{"formula": "V5S4", "sg": "I4/m, No. 87", "case": "uniaxial [001] strain of -0.5%", "measured": "unstrained V5S4 (I4/m): volume = 14.47 Å³/atom (diffraction)", "xc": "PET-OMAD-S (machine-learned potential)", "cell volume per atom [Å³/atom]": 13.5}